Computed values

DFT-r2SCAN gives Pt3Te2 (P-3m1) a calculated density of 11.67 g/cm³, a formation energy ΔE_cp relative to the most competing phases of 98 meV per atom, an E_coh per atom of 4.52 eV per atom and a N(E_F) of 0.46 per eV per atom. DFT-r2SCAN gives Ho₄Tl₅ (P6₃/mcm) a ΔE_f of -0.4 eV per atom. DFT-r2SCAN predicts that the (201) surface plane of Ti₂V₂C₃ (C2/m) has a surface formation energy of 2.5 J m-2. DFT-r2SCAN gives Ca₂V₂O₇ (P-1) a ΔE_f of -3.0 eV per atom. Experimentally, it has a formation enthalpy of -3083 kJ/mol (298 K, Kubaschewski's thermochemical tables). DFT-r2SCAN gives TlBC₄N₄ (I4₁/a) a calculated density of 2.98 g/cm³, a formation energy ΔE_cp relative to the most competing phases of 487 meV per atom and an E_coh per atom of 5.58 eV per atom. As measured, it has a density of 2.895 g/cm³ (tetragonal, calculated from X-ray cell). DFT-r2SCAN gives the (01-12) surface of Sr8Ca18HgO27 (R-3m) an ionisation energy of 4.0 eV. DFT-r2SCAN predicts that Pt31IrS32 (Immm) has a net magnetic moment μ of 0.0 Bohr magnetons per atom. RPA, on RPBE's structures predicts that the (11-20) surface of Pd3Au2Bi (P-3m1) has an OH adsorption energy (RPA) of 0.93 eV. DFT-HSE06 gives Sr₂₄MgIr₇O₄₈ (P-1) a calculated band gap of 1.9 eV. r2SCAN, harmonic predicts that Ta₆V₇ (R-3m) has a frequency of the lowest-lying optic mode at the Brillouin-zone centre (r²SCAN, imaginary taken as negative) of 74 cm-1, a max. phonon frequency at q = 0 (r2SCAN, without NAC) of 349 cm-1, a lowest phonon frequency at cell-doubling wave vectors from r2SCAN (negative values denote imaginary modes) of 38 cm-1, a r²SCAN minimum phonon frequency (negative if imaginary, otherwise set to 0) of 0 cm-1, a highest frequency in the r²SCAN phonon dispersion of 349 cm-1 and a centre of gravity of the r²SCAN vibrational density of states of 184 cm-1. DFT-r2SCAN predicts that the (212) surface of ZrPt2Cu (P4/mmm) has a surface formation energy of 1.5 J m-2. r2SCAN+rVV10 gives C₃AsN₃F₈ (C2/c) a mean atomic volume of 12 Å^3/atom.